ZrGeSi2O8 (C2), C2 order with 50% unlike pairs; MACE-MPA-0+D3(BJ) (machine-learned potential); configurational energy relative to the ordered C2 structure containing 100% unlike pairs -5.980 meV/atom
ZB gallium monoarsenide; RPBE; cell volume per atom 25.1 A^3/atom [lab value: volume = 22.59 Å³/atom (diffraction)]
glaserite K₃NaS₂O₈, +2.4% biaxial strain in the (10-10) plane; PBEsol; strain energy 2.686 meV/atom; mean biaxial stress (tension positive) 1.474 GPa
RbAgCuBr₄ (P4₂/mmc, #131), +1% biaxial strain in the (100) plane; RPBE; density of states within about 0.4 eV of the Fermi energy 0.309 states/eV per atom; strain energy 0.470 meV/atom; mean biaxial stress (tension positive) 0.205 GPa
hexagonal tungsten mononitride (P6̄m2, #187), +1% biaxial strain in the (0001) plane; PBE; cell volume per atom 10.5 A^3/atom [lab value: unstrained WN (P-6m2): volume = 10.23 Å³/atom (diffraction)]
W₂MoSi₆ (C222, #21); optB88-vdW; incompressibility 198 GPa
ordered Ge₀.₇₅Si₀.₂₅ (R3̄m, #166); PBE (remark: doubtful: the gap is so narrow that the bands may be inverted); conduction-band effective mass 0.13 m_e
Heusler MnRu₂Si, +3% biaxial strain in the (001) plane, other dimensions held; r²SCAN; density of states within about 0.2 eV of the Fermi energy 0.570 states/eV per atom; average Fermi velocity 3.735 10⁵ m/s; DOS spin polarization near EF 85.50 %; maximum atom-resolved spin moment 3.521 Bohr magnetons
Si₂GeO₆ (C222, #21), +2% biaxial strain in the (001) plane; LDA; cell volume per atom 14.6 A^3/atom
HfTiIr₂Si₄ (Pm, #6); RPBE; density of states within about 0.2 eV of the Fermi energy 0.539 states/eV per atom
W4S5Se3 (Cm), Cm order with 35% unlike pairs; GFN1-xTB (tight binding); cell volume per atom 17.7 A^3/atom
InHF₂ (P4/mmm, #123), on the lattice of ScHF2; PBEsol; mh* (harmonic average over directions) 0.585 m_e
MnBi (manganese bismuthide) (P6₃/mmc, #194), -0.75% biaxial strain in the (11-20) plane; PBE; density of states within about 0.2 eV of the Fermi energy 0.479 states/eV per atom; average Fermi velocity 5.165 10⁵ m/s; DOS spin polarization near EF -5.90 %; maximum atom-resolved spin moment 3.669 Bohr magnetons; strain energy 0.462 meV/atom; mean biaxial stress (tension positive) -0.512 GPa [lab value: MnBi (P63/mmc): ordered moment = 3.9 μB (for Mn, at 5 K, by neutron diffraction, on a single crystal)]
gallium(III) antimonide-I, +3% uniaxial strain along [110], other dimensions held; LDA; strain energy 6.690 meV/atom; stress along the uniaxial loading direction (positive for tension) 2.845 GPa
Janus SnSSe, -0.8% biaxial strain in the (0001) plane; GW (G₀W₀@PBE); calculated bandgap energy 1.36 eV [lab value: SnSSe (alloy, P-3m1): band gap = 1.59 eV (nanostructure, diffuse reflectance)]
ordered In₀.₅Ga₀.₅Te, isolated sheet; r²SCAN (remark: doubtful); valence band maximum below the vacuum level 5.57 eV
InTe (indium(II) telluride) (Fm3̄m, #225); PET-OMat-S (machine-learned potential); cell volume per atom 31.1 A^3/atom [lab value: volume = 29.22 Å³/atom (diffraction)]
MgZr₂N₃Br (P4/mmm, #123), on the lattice of MgZr2N3I; r²SCAN; incompressibility 77 GPa
Cd2STe (P3m1), -0.75% biaxial strain in the (0001) plane; PBEsol; relative change in the (0001) interplanar spacing 0.656 %
SnGe₂Se₂Te (P3m1, #156), +0.75% uniaxial strain along [11-20]; CHGNet 0.3.0 (machine-learned potential) (remark: doubtful: it relaxed to a cell whose proportions differ from the given one's by over 8%); cell volume per atom 27.0 A^3/atom
Ca2N (R-3m), at 3 GPa; PBE; relative volume change -7.582 %
PdCoTe₂Se₂ (P2/m, #10); PET-OMat-S (machine-learned potential) (remark: without LO-TO splitting); maximum zone-center phonon frequency (no LO-TO splitting) 245 cm^-1
Y₂Ga₃Al₂N₇ (R3m, #160); PBE; conduction-band effective mass 0.40 m_e
Ba2MnCdO4 (P4/mmm), +1.2% biaxial strain in the (001) plane; PBEsol; lattice constant a 3.899 angstrom; c-axis length 9.068 angstrom; crystallographic density Dx 6.096 g/cc; nearest-neighbor distance averaged over all atoms 2.215 angstrom; d_min(O–first shell) 1.921 angstrom; longest center-to-vertex distance in the O coordination polyhedron 1.949 angstrom
Cs4WSO6 (P3); LDA (remark: doubtful); mh* (harmonic average over directions) 1.277 m_e
TaNb3P4 (Pmmm); PBE; ΔHf -0.61 eV per atom
ordered Hf₀.₅Ti₀.₅N (P6̄m2, #187); HSE06; calculated bandgap energy 0.00 eV
Ba₂BiTaO₆ (P4/mmm, #123), at 12 GPa; PBE; density of states within about 0.2 eV of the Fermi energy 0.106 states/eV per atom
Pb₂SnNb₃O₉ (P3̄m1, #164), -1.6% biaxial strain in the (0001) plane; r²SCAN; lattice constant a 5.656 angstrom; c-axis length 7.180 angstrom; crystallographic density Dx 7.980 g/cc; nearest-neighbor distance averaged over all atoms 2.184 angstrom; d_min(Sn–first shell) 2.828 angstrom; longest center-to-vertex distance in the Sn coordination polyhedron 2.899 angstrom
AgCrF₃ (I4/mcm, #140), spins ferromagnetic; PBE; total magnetic moment per atom 0.75 Bohr magnetons per atom
MgHgZn₂O₄ (P3m1, #156); PBE; crystallographic density Dx 6.391 g/cc; nearest-neighbor distance averaged over all atoms 2.021 angstrom; lattice constant a 3.346 angstrom; c-axis length 11.25 angstrom; average distance from the Hg site to its 4 nearest neighbors 2.274 angstrom
Nb3ReS4Se4 (P3m1), +2% biaxial strain in the (0001) plane; r2SCAN+D3(BJ); cell volume per atom 21.0 A^3/atom